DD-r2SCANH with spin-orbit coupling predicts that lithium indium sulfide (LiInS2) [No. 115] has a calculated band-gap energy of 3.78 eV. Measurements on LiInS2 (orthorhombic wurtzite-type (beta-NaFeO2 type), Pna21) find a band gap of 3.57 eV (single crystal, 300 K, optical absorption edge).